{"formula": "BaSrOI2", "sg": "#46", "xc": "hybrid DFT (HSE06)", "theoretical smallest direct band-gap energy Eg,dir [eV]": 4.29}
{"formula": "T2-phase Ta5GeB2", "xc": "DFT (r2SCAN)", "shear elastic modulus [GPa]": 167, "tensile modulus [GPa]": 409}
{"formula": "PbSnO3", "sg": "#148", "experiment": "PbSnO3 (Fd-3m): band gap 2.8 eV (powder, UV-vis diffuse reflectance)", "xc": "r2SCAN+rVV10", "theoretical smallest direct band-gap energy Eg,dir [eV]": 3.54}
{"formula": "CsMg4P3", "sg": "#123", "xc": "r2SCAN+rVV10", "cell volume per atom [Å^3/atom]": 25}